{"formula": "YInSc2N4", "sg": "Cmmm", "xc": "DFT (PBEsol)", "remark": "doubtful: two programs disagree under PBEsol", "hole mass (harmonic mean over directions) [m_e]": 0.414}
{"formula": "ZnMgO2", "sg": "P3m1", "case": "(0001) in-plane biaxial strain of +2%, no out-of-plane cell relaxation", "xc": "r2SCAN meta-GGA", "calculated band gap [eV]": 2.05, "experiment": "ZnMgO2 (alloy, P63mc): band gap 4.5 eV (film)"}
{"formula": "Cu2AuLa", "sg": "R3m", "xc": "HSE06 hybrid DFT", "volume [Å³ per atom]": 20.7}
{"formula": "Sc3LuS4F4", "sg": "I4mm", "case": "(110) in-plane biaxial strain of +2.25%, no out-of-plane cell relaxation", "xc": "r2SCAN meta-GGA", "remark": "doubtful", "mean electronic relative permittivity": 6.910, "long-wavelength refractive index (mean over directions)": 2.629}
{"formula": "TiCsO6Cl", "sg": "P312", "case": "+1.2% (0001) biaxial strain", "xc": "r2SCAN meta-GGA", "lowest optical phonon at the zone centre (negative if imaginary) [cm⁻¹]": 59.73, "mean electronic relative permittivity": 3.640, "long-wavelength refractive index (mean over directions)": 1.908}
{"formula": "Ga2Pd2LuBa", "sg": "P-3m1", "xc": "PET-MAD-S 1.6 (machine-learned potential)", "elastic constant C44 [GPa]": 18.18, "Poisson's ratio (Hill average)": 0.331, "longitudinal speed of sound in a polycrystal [km/s]": 3.501, "transverse speed of sound in a polycrystal [km/s]": 1.759, "elastic Debye temperature [K]": 207.3}
{"formula": "Pb3CdTe4", "sg": "Pmmm", "xc": "HSE06 hybrid DFT", "remark": "doubtful: the gap is so narrow that the bands may be crossed or inverted", "calculated band gap [eV]": 0.11}
{"formula": "NaK2As", "sg": "F-43m", "xc": "r2SCAN meta-GGA", "hole mass (harmonic mean over directions) [m_e]": 0.466}